First-principles data

When graphite (C) (P63/mmc) is calculated with DFT (LDA) (remark: without LO-TO splitting), the highest zone-center phonon frequency is 1616 cm⁻¹. When C (P63/mmc) is measured, the highest zone-centre phonon is 1587 cm⁻¹ (graphite, single crystal, E1u mode, infrared-active). When Nb3Al5 (Cmmm) is calculated with DFT (r2SCAN), the resistivity at 300 K is 25.0 μΩ cm. We ran r2SCAN+D3(BJ) on WSeS (P-3m1) (4 + 4 superlattice) and found that its volume is 19.2 Å³ per atom. When CuMoO₄-III (P1̄) is calculated with DFT (r2SCAN) (remark: not the ground state; doubtful: two programs disagree under PBEsol), the lattice constant a is 4.746 Å. When it is measured, a = 4.737, b = 4.872, c = 5.864 Å (crystal structure determination, on the paper's own axes). When Nb₂PtAu (I4/mmm) is calculated with DFT (LDA), the volume is 16.1 Å³ per atom. We ran DFT (PBEsol) on TiSi₃C₄ (P3m1) (+0.8% uniaxial strain along [0001]) and found that its computed band gap is 0.92 eV. When SnGeSi₄ (P3m1) is calculated with DFT (PBEsol), the elastic constant C33 is 159.9 GPa, the elastic constant C44 is 42.22 GPa, the Poisson's ratio (Hill average) is 0.256, the Vickers hardness (empirical estimate) is 6.637 GPa, the longitudinal speed of sound in a polycrystal is 6.000 km/s and the transverse speed of sound in a polycrystal is 3.437 km/s. We ran r2SCAN+D3(BJ) on Cd₄SnGeO₈ (C2/m) (+1.5% biaxial strain in the (010) plane) and found that its computed smallest direct gap is 0.873 eV. When Al₆P₅As (P3m1) is calculated with DFT (r2SCAN), the formation energy is -0.72 eV per atom. We ran DFT (PBEsol) on CsMg₄PAs₂ (P4/mmm) (+1% biaxial strain in the (100) plane) and found that its volume is 26.1 Å³ per atom. We ran DFT (PBEsol) on CsYBiH (P3m1) and found that its volume is 36.9 Å³ per atom. We ran MS-PBEl on VB₄ (Immm) and found that its volume is 7.9 Å³ per atom. We ran DFT (PBEsol) on PdPtGe (P6₃mc) and found that its elastic constant C33 is 166.0 GPa, its elastic constant C44 is 71.26 GPa, its Drude plasma energy (mean over directions) is 6.215 eV, its Drude plasma energy (in the basal plane) is 6.355 eV, its Drude plasma energy (along c) is 5.924 eV and its resistivity times mean free path, ρλ (mean over directions) is 10.94 10⁻¹⁶ Ω m². We ran DFT (PBEsol) on Cs₂BaSrBi₂ (P4̄m2) and found that its highest zone-centre vibration of the computed cell is 121.3 cm⁻¹ and its energy of mixing from CsSrBi and CsBaBi in the P4/nmm structure is 5.965 meV/atom. We ran hybrid DFT (HSE06) on Cs2Cd2SSe2 (C2/m) (-2% biaxial strain in the (100) plane) and found that its longest distance from S to its first shell of neighbours is 2.486 Å and its strain normal to the (100) plane is 1.739 %. When Hf3V3C2N4 (P3m1) is calculated with MACE-MPA-0 (machine-learned potential), the bulk modulus is 250 GPa.